Calculated properties

With HSEsol, we obtain for Al3AgAs2Te2 (P-4m2, tetragonal) (remark: without LO-TO splitting) a highest Γ-point phonon frequency of 386 cm-1. Calculations on rhombohedral ferric sulphate with r²SCAN+U yield an atomic volume of 12.9 Å3/atom. As measured, it has a volume of 12.77 Å³/atom (diffraction). With HSE06, we obtain for cubic sodium chlorate a computed energy band gap of 7.52 eV. Calculations on Mg2Sn2AsP3 (C2) with r²SCAN+rVV10 yield a lattice contribution to the thermal conductivity at 300 K, maximized over direction (Boltzmann equation, r2SCAN functional) of 16.09 W/m-K. With r²SCAN, from the optical spectrum, we obtain for Bi6Al2Ca5 (Pbam, orthorhombic) a free-carrier plasma frequency ωp of 1.78 eV. With HSE06, we obtain for ordered Sc0.5In0.5N (Pmc21, orthorhombic) an a-axis lattice thermal conductivity at 300 K (BTE, HSE06) of 59.27 W/m-K, a κph,b (300 K, HSE06 BTE) of 39.38 W/m-K, a c-axis lattice thermal conductivity at 300 K from the Boltzmann transport equation with HSE06 of 44.68 W/m-K, a Λ at κ_cum/κL = 0.5 (HSE06 phonon BTE, 300 K) of 186.5 nm, an isotopically pure mean κL at 300 K (HSE06, BTE) of 47.98 W/m-K and a 4-phonon scattering normalised by total scattering for heat-transporting modes at 300 K (phonon Boltzmann equation, HSE06 hybrid DFT) of 4.0 %. With the Boltzmann equation for a metal (on r²SCAN's electron-phonon coupling, with PBEsol's spin-orbit correction), we obtain for Ti2TaSi2 (P4/mbm) a r2SCAN electron mean free path at 300 K, including any spin-orbit correction of 9.9 nm, a phonon-limited electrical resistivity at 300 K (r2SCAN, including any spin-orbit correction) of 19.22 μΩ-cm, a line resistivity at 8 nm linewidth and 300 K (square cross-section, r2SCAN with any spin-orbit coupling correction) of 30.0 μΩ-cm, a r2SCAN Drude scattering time τ of electrons at 300 K, including any SOC correction of 21.2 fs, a resistivity anisotropy ρ_max/ρ_min of 1.61 and a smallest principal value of the phonon-limited resistivity tensor at 300 K of 14.37 μΩ-cm. With G₀W₀@r²SCAN (with r²SCAN's spin-orbit coupling added), we obtain for Sc2SeS2 (Immm, orthorhombic) a computed direct bandgap Eg,dir (G0W0 with SOC) of 3.03 eV and a computed Eg,dir − Eg (G0W0+SOC) of 0.49 eV. With r²SCANh, we obtain for TaKS5 (P21/c, monoclinic) (remark: without LO-TO splitting) a highest Γ-point phonon frequency of 533 cm-1. Calculations on PdCa4O6 (R-3c, rhombohedral) with r2SCAN yield an atomic volume of 12.6 Å3/atom. With r²SCAN+rVV10, we obtain for Pb4As3 (R-3m) a magnetization M of 0.00 μB/atom. Calculations on Cu5Ge2 (Cmcm, orthorhombic) with r2SCAN yield a magnetization M of 0.00 μB/atom. Calculations on SrNb2O6 (strontium metaniobate) (Pnma, orthorhombic) with r²SCANh (remark: without LO-TO splitting) yield a highest Γ-point phonon frequency of 897 cm-1. With r2SCAN, we obtain for the (11-22) surface of apatite-type strontium chlorovanadate a surface energy of 0.75 J m⁻². With vdW-DF-cx, we obtain for BiTl2Au (Cmcm, orthorhombic) a formation energy per atom of 0.00 eV/atom. Calculations on WSrN3 (P1, triclinic) with HSE06 yield a HSE06 conduction-band complexity factor of 2.8, a HSE06 conduction-band effective mass in the light-mass direction of 0.49 m_0, a maximum eigenvalue of the electron effective mass tensor at the HSE06 level of 34.7 m_0, a min[E_CB2(k) − E_CB1(k)] for k near the CBM (HSE06) of 1.32 eV, an assured electron complexity factor (HSE06) of 2.3 and an assured m*_DOS,e (HSE06) of 1.68 m_0. With r²SCAN+rVV10, we obtain for Pt2Te (Fm-3m, cubic) a signed spin polarisation of the current (majority +, minority −) of 0.00 %, a root-mean-square band velocity at EF of 6.03 10⁵ m/s, a smallest principal plasma frequency of 5.51 eV, a ρλ product of 9.9 10⁻¹⁶ Ω m², a ρλ along the best axis of 9.9 10⁻¹⁶ Ω m² and a worst-axis ρλ product of 9.9 10⁻¹⁶ Ω m². Calculations on HfSc3O (Pm-3m, cubic) (NM calculation) with r²SCAN+rVV10 yield an atomic volume of 18.1 Å3/atom. Calculations on In4Nb2C5 (R-3m, rhombohedral) with r2SCAN yield a volumetric mass density of 7.27 g/cm³, a formation energy ΔEcp relative to the most competing phases of 824 meV atom⁻¹, a cohesive energy Ec of 4.91 eV/atom and a density of states at the Fermi level of 0.25 per eV per atom. Calculations on the (110) surface of BiTaO4 (Pbcn) with r²SCAN+rVV10 yield an ionisation energy of 5.98 eV. With HSE06, with r²SCAN's spin-orbit correction, we obtain for ordered Hf0.25Zr0.75O2 (P-1, triclinic) (wavelength: 193, thickness: 1000, diameter: 30, bias: 2, gap: HSE06, bands: semilocal) a computed bandgap of the photodiode absorber of 5.29 eV. Calculations on Pt2La3 (R-3, rhombohedral) with r2SCAN yield a compression modulus of 64 GPa. With PBEsol, we obtain for Sn2Cu4Sr (I4/mcm, tetragonal) a computed energy band gap of 0.00 eV. With r2SCAN, we obtain for wulfenite (PbMoO4) (I41/a) a volumetric mass density of 6.79 g/cm³, a formation energy ΔEcp relative to the most competing phases of -87 meV atom⁻¹ and a cohesive energy Ec of 5.28 eV/atom. Measurements on PbMoO4 (I41/a) find a density of 6950 kg/m³, or 6.95 g/cm³ (scheelite, 298 K). Calculations on SnVO4 (I41md) with r²SCAN+U yield a volumetric mass density of 5.90 g/cm³ and a formation energy ΔEcp relative to the most competing phases of 40 meV atom⁻¹. Calculations on defect chalcopyrite ZnGa2Se4 (I-4) with TASK yield a computed difference between the minimum direct gap and the fundamental gap with the TASK functional of 0.00 eV. Calculations on Sc3GaO6 (R-3) with r2SCAN yield a computed energy band gap of 4.96 eV. With G₀W₀@r²SCAN (with r²SCAN's spin-orbit coupling added), we obtain for orthorhombic perovskite strontium metaplumbate a computed direct bandgap Eg,dir (G0W0 with SOC) of 1.56 eV and a computed Eg,dir − Eg (G0W0+SOC) of 0.00 eV. Calculations on Cu3Sr4Si (Pmm2, orthorhombic) with r²SCAN+rVV10 yield an atomic volume of 27.7 Å3/atom. With r2SCAN, we obtain for the (1 1 0) surface of ordered Mg0.2Zn0.8Ag (P4/mmm, tetragonal) a surface energy of 0.97 J m⁻². With r2SCAN, we obtain for GaNi6As (Fm-3m, cubic) (remark: the magnetic order is undecided) a magnetization M of 0.08 μB/atom. Calculations on AlZn2AgSe4 (I-42m, tetragonal) with r²SCAN with the gap of HSE06, with independent particles yield a maximum refractive index over all polarization directions at a wavelength of 1310 nm of 2.49.